DFT results

monoclinic AlRuBi2O6 in C2/m was studied in SCAN, where its magnetization M equals 0.0 μB per atom.
Within Tersoff (force field), 4H-Ge (under 8 GPa) is found to have a mean atomic volume of 21 Å^3/atom. Experimentally, Ge (Fd-3m) at ambient pressure has a volume of 22.63 Å³/atom (298 K, diffraction).